Simulation summary

HSE06+D3 run on bismuth dioxide (C2/c, no. 15) finished: atomic volume = 13.6 Å3/atom; vs experimental value: volume 13.98 Å³/atom (diffraction)
r2SCAN+rVV10 run on Ta2PdS5 (C2/m, no. 12) finished: atomic volume = 18.8 Å3/atom